Computed values

[HSE06@PBE] WSSe [P-3m1]: theoretical band-gap energy = 1.16 eV; vs observed: WSSe (P3m1): optical gap 1.84 eV (film, 1 layer, photoluminescence band centre)
[r2SCAN+rVV10] MoSSe [P-3m1], Re-for-Mo substitution, biaxially strained by -3% in the ordered crystal's own (0001) plane, 1 out of 8 (remark: doubtful: it includes the strain energy of another functional's geometry): energy of substitution = 1.68 eV
[r2SCAN meta-GGA] vacancy-ordered double perovskite Rb2WCl6 [Fm-3m]: cell volume per atom = 27.4 Å3/atom; vs observed: volume 27.42 Å³/atom (293 K, diffraction)
[DFT (PBEsol)] palladium ditelluride (PdTe2), thin (10-10)-oriented layer, t ≈ 10 Å, outermost Te atoms replaced with Se: density of states within about 0.2 eV of the Fermi energy = 0.434 states/eV per atom
[DFT (PBE)] InGaPSb [P3m1], As substituting for P, under +2% of biaxial strain in the (0001) plane (on the ordered crystal's own axes), 1 in 9: lattice parameter a = 4.359 angstrom, cell parameter along the c axis = 7.122 angstrom, ⟨d⟩ from the doped site to its 4 NNs = 2.670 angstrom, ΔV/V (per-atom volumes) = 0.244 %
[MACE-MPA-0 (machine-learned potential)] BiCuSeO [P4/nmm], Br-for-Se substitution, 1-in-8 replacement: energy of substitution = -0.50 eV
[revPBE] silicon carbide (SiC) [R3m], (11-20) surface plane, d_slab = 7.7 Å (remark: doubtful: it includes the strain energy of another functional's geometry): surface energy = 2.74 J m-2; vs observed: SiC (hexagonal, P63mc): mean surface energy 3 J/m²
[DFT (PBE)] Ga4AlP3As2 [Cm], neutral P vacancy (next to 2 Al and 2 Ga), 30-atom cell: mean outward displacement of first-shell atoms from the defect site = -0.162 angstrom, maximum displacement of a host atom from its unrelaxed position = 0.416 angstrom
[DFT-LDA] Co [Fm-3m], (111) surface, 6.0 Å film (remark: doubtful: it includes the strain energy of another functional's geometry): surface energy = 3.02 J m-2; vs observed: Co (Fm-3m): mean surface energy 2.282 J/m² (high temperature, near melting point)
[DFT-LDA] monoclinic InGaO3 [C2/m], (100) surface, 12.7 Å film: VBM depth below vacuum = 7.06 eV
[DFT (PBE)] ordered Zn0.25Cd0.75O [Pm-3m] (remark: doubtful): density of states within about 0.4 eV of the Fermi energy = 0.049 states/eV per atom
[LAK] ordered Ge2.5Si0.5N4 [Pm], neutral N vacancy (site 6 of 8), 28 atoms per supercell, pure elements as reference (remark: doubtful: it includes the strain energy of another functional's geometry): formation energy = 2.94 eV
[rev-vdW-DF2] ScHO2 [Cmc21], sheet, 2 layers (remark: doubtful): electron affinity = 1.54 eV
[DFT (PBE)] hcp strontium [P6_3/mmc]: cell volume per atom = 55.4 Å3/atom; vs observed: Sr (Fm-3m): volume 56.32 Å³/atom (diffraction)
[DFT (PBEsol)] ordered PtS0.5Se1.5, two-dimensional structure (remark: doubtful): electron affinity = 4.56 eV
[DFT (PBEsol)] Ni6GeSi [P4/mmm] (remark: doubtful): density of states within about 0.4 eV of the Fermi energy = 0.525 states/eV per atom
[vdW-DF-cx] ordered Hf0.25Zr0.25Ti0.5Se2 [Pmm2], Al-for-Ti substitution (site 1 of 2), 1-in-4 replacement: theoretical E_gap (HOMO-LUMO) = 0.000 eV
[DFT (PBEsol)] ordered PbSe0.5Te0.5 [R-3m], neutral Pb vacancy, 28 atoms per supercell, pure elements as reference (remark: doubtful): formation energy = 1.86 eV
[DFT (PBEsol)] CdV2O6 [C2/m], (010) surface, 3.6 Å film: electron affinity = 4.91 eV
[DFT (PBE)] wurtzite Si0.5Ge0.5, (10-10) surface plane, slab thickness 13.5 Å, H-passivated: electron affinity = 3.62 eV
[DFT (PBE)] Nb2CN [C2/m]: cell volume per atom = 11.1 Å3/atom
[HSE06 hybrid DFT] scandia (Sc2O3) [R-3c], Pb-for-Sc substitution, 25% Pb doping: theoretical largest energy gap near the Fermi level = 3.159 eV, theoretical E_gap (HOMO-LUMO) = 0.760 eV, net spin magnetic moment per cell = 1 μ_B, max. atomic spin moment m_s = 0.192 μ_B; vs observed: undoped Sc2O3 (Ia-3): band gap 5.9 eV (single crystal)
[MACE-MPA-0 (machine-learned potential)] nickel cobalt sulfide (NiCo2S4) [I4_1/amd], neutral Co-on-Ni antisite defect, 28 atoms per supercell, pure elements as reference: formation energy = 0.12 eV
[optB88-vdW] TaMoS4 [P-6m2], Sb-for-Mo substitution, 1-in-4 replacement (remark: doubtful): density of states within about 0.4 eV of the Fermi energy = 0.455 states/eV per atom